DFT results

Task: estimate the DFT-r2SCAN result for rhombohedral Fe<sub>3</sub>Sn<sub>2</sub> (space group R-3m, rhombohedral) (6 GPa).
Answer: net moment 1.34 μB/atom
When Fe3Sn2 (R-3m) is measured, the net moment is 1.26 μB/atom (roughly, at 5 K, by magnetometry, on a single crystal).

Q: What does DFT (LDA) give for orthorhombic Ba<sub>2</sub>IrCoCd<sub>4</sub> (space group Amm2, orthorhombic)?
A: The net moment is 0.10 μB/atom.

Q: What does DFT-PBEsol give for tetragonal NdCuGa<sub>3</sub> (space group I4mm, tetragonal)?
A: The net moment is 0.68 μB/atom.

Task: estimate the DFT-r2SCAN result for orthorhombic Ti<sub>5</sub>MoFe<sub>6</sub> (space group Immm, orthorhombic) (+1.2% uniaxial strain parallel to [100]) (remark: doubtful).
Answer: net moment 0.18 μB/atom